HSE06@PBE gives MgCd₂ZnO₄ [Pm] a calculated bandgap energy of 2.0 eV.
DFT-PBE predicts that Hf₂ZrMoN₄ [P3m1] has a DOS near EF (about ±0.2 eV) of 0.386 states/eV per atom.
PBEsol+D3(BJ) gives PbGeCS [P3m1] (under biaxial strain of -1% in the (0001) plane) (remark: doubtful) a DOS near EF (about ±0.2 eV) of 0.117 states/eV per atom.
When MnBi (low-temperature phase (LTP), P63/mmc) at ambient pressure is measured, the ordered moment is 3.8 μB (for Mn, low temperature, approximate, neutron scattering). revTPSS predicts that manganese bismuth (MnBi) [P6₃/mmc] (at 6 GPa) has a DOS near EF (about ±0.2 eV) of 0.445 states/eV per atom, a Fermi-surface average of vF of 6.157 10⁵ m/s, a spin polarisation of the electronic states near the Fermi level of 9.55 % and a maximum site-projected spin moment of 3.326 μB.
DFT-PBEsol predicts that Al2TaNbS8 [C2] (-3% biaxial strain in the (001) plane) has a longest Nb bond length in the first coordination shell of 2.280 angstrom and a lattice strain Δd/d0 of the (001) planes of 2.617 %.
DFT-PBEsol gives TaNb3V2C3 [Cm] a lattice parameter a of 10.72 angstrom, a unit cell dimension b of 3.062 angstrom, a lattice parameter c of 7.240 angstrom, a crystal density of 8.648 g/cm^3, a mean NN distance of 2.084 angstrom and a β (conventional cell) of 105.0 degrees.
DFT-PBEsol predicts that hcp hafnium [P6₃/mmc] has a DOS near EF (about ±0.2 eV) of 0.793 states/eV per atom, a Fermi-surface average of vF of 3.961 10⁵ m/s, a ħω_p (directional average) of 4.246 eV, a free-carrier plasma energy in the ab plane of 4.158 eV, a Drude ħω_p (c-axis component) of 4.415 eV and a ρ0λ averaged over transport directions of 13.60 10⁻¹⁶ Ω m².
DFT-PBE predicts that ZrMnGa₂ [Cmmm] has a magnetic moment per atom of 0.6 μB/atom.
r²SCAN+rVV10 gives tungsten diphosphide (WP₂) [I4/mmm] a DOS near EF (about ±0.2 eV) of 0.507 states/eV per atom and a Fermi-surface average of vF of 7.385 10⁵ m/s.
DFT-PBEsol gives TiIr3O8 [Cmmm] (+1% uniaxial strain along [001]) a lattice parameter a of 6.364 angstrom, a unit cell dimension b of 6.393 angstrom, a lattice parameter c of 6.271 angstrom, a crystal density of 9.797 g/cm^3, a mean NN distance of 1.961 angstrom and a minimum first-shell distance around Ti of 1.959 angstrom.
PBEsol+U gives ScTiTaO₆ [P4₂nm] a reciprocal of the direction-averaged inverse hole effective mass of 2.075 m_e.
PET-OMat-S (machine-learned potential) predicts that NbTa [P4/mmm] (remark: doubtful: the cell is unstable against strain in DFT) has a single-crystal elastic constant C11 of 253.3 GPa, a single-crystal elastic constant C12 of 120.5 GPa, a single-crystal elastic constant C13 of 134.0 GPa, a single-crystal elastic constant C33 of 239.2 GPa and a single-crystal elastic constant C44 of 25.01 GPa.
SevenNet-l3i5 (machine-learned potential) predicts that CeHf₃Si₄ [Pm] (under uniaxial strain of -1% in the [100] direction) has a strain energy per atom of 1.050 meV per atom and a uniaxial tensile stress (negative in compression) of -1.828 GPa.
DFT-PBE predicts that SiGe [I-4m2] has a lattice parameter a of 5.013 angstrom, a lattice parameter c of 2.746 angstrom, a crystal density of 4.847 g/cm^3, a mean NN distance of 2.599 angstrom and a shortest interatomic distance involving Si of 2.599 angstrom.
CHGNet 0.3.0 (machine-learned potential) gives BaCaTi2O6 [Imm2] (+1% biaxial strain in the (100) plane) a volume per atom of 13 Å3/atom.
DFT-PBE gives rhombohedral LaGaO3 [R-3c] (remark: doubtful) a reciprocal of the direction-averaged inverse hole effective mass of 1.374 m_e.
DFT-PBE gives HfRu₂IrO₈ [Pmmm] (under biaxial strain of +4.5% in the (100) plane) a volume per atom of 12 Å3/atom.
Measurements on unstrained BaTiO3 (R3m) find a volume of 12.83 Å³/atom (diffraction). rigid-ion Morse (force field) gives rhombohedral barium titanate [R3m] (under biaxial strain of -1% in the (0001) plane) (remark: doubtful) a volume per atom of 13 Å3/atom.
DFT (LDA) gives HgSnS₃ [R3̄] a calculated bandgap energy of 0.5 eV.
In the lab, unstrained VH0.5 (alloy) shows a band gap of 0 eV (a metal, no gap). DFT-PBE gives beta-divanadium hydride [C2/m] (under biaxial strain of -3% in the (001) plane) a calculated bandgap energy of 0.0 eV.
DFT (LDA) predicts that TiMo3Al2C2 [P3m1] (+2% uniaxial strain along [0001]) (remark: doubtful: the k-mesh, or the interpolation on it, may be too coarse) has a DOS near EF (about ±0.2 eV) of 0.398 states/eV per atom.
DFT-r2SCAN predicts that Hf₃Nb₂S₁₀ [I4/mmm] has a crystal density of 5.990 g/cm^3, a mean NN distance of 2.647 angstrom, a lattice parameter a of 4.340 angstrom, a lattice parameter c of 30.67 angstrom and a mean first-shell distance at the S site of 2.879 angstrom.
MACE-MPA-0 (machine-learned potential) predicts that BaNa₂S₂ [P3̄m1] has a VRH shear modulus G of 22.52 GPa, a modulus of elasticity (Hill average) of 55.91 GPa, a single-crystal elastic constant C11 of 67.68 GPa, a single-crystal elastic constant C12 of 22.19 GPa, a single-crystal elastic constant C13 of 22.57 GPa and a single-crystal elastic constant C33 of 55.66 GPa.
DFT-r2SCAN predicts that HfNbP2 [P-3m1] (P-3m1 order with 25% unlike pairs) (remark: doubtful: it includes the strain energy of another functional's geometry) has a ΔEf of -1.1 eV atom⁻¹.
DFT-PBE predicts that PbSi3C4 [P3m1] (+1.5% uniaxial strain along [11-20]) has a mean ε_trans of -0.238 %.
PBE0@PBE predicts that ordered GaTe₀.₂₅Se₀.₇₅ [P3m1] has a calculated lowest direct band-gap energy E_dir of 1.847 eV.
HSEsol gives ordered AlAs₀.₈Sb₀.₂ [I4̄m2] (under biaxial strain of -0.5% in the (001) plane) a calculated lowest direct band-gap energy E_dir of 1.835 eV.
PBEsol+D3(BJ) gives silica (SiO₂) [Cc] (under uniaxial strain of +1% in the [010] direction) a strain energy per atom of 0.216 meV per atom and a uniaxial tensile stress (negative in compression) of 0.548 GPa.
Experimentally, BeO (P63mc) has a volume of 6.90 Å³/atom (diffraction). MACE-MPA-0 (machine-learned potential) predicts that wurtzite BeO [P63mc] has a volume per atom of 7 Å3/atom.
SCAN predicts that Sr₂HfPbO₆ [Pmm2] (remark: doubtful) has a reciprocal of the direction-averaged inverse hole effective mass of 1.296 m_e.
In the lab, unstrained ZnSe0.5Te0.5 (alloy, F-43m) shows a band gap of 2.3 eV. DFT-PBE gives Zn2SeTe [Pm] (-1.5% biaxial strain in the (001) plane) a calculated bandgap energy of 1.2 eV.
When unstrained LaCuOSe (tetragonal, P4/nmm) is measured, the band gap is 2.82 eV (direct). DFT-PBEsol gives LaCuOSe [P4/nmm] (-1.5% biaxial strain in the (110) plane, other dimensions held) a calculated lowest direct band-gap energy E_dir of 1.401 eV.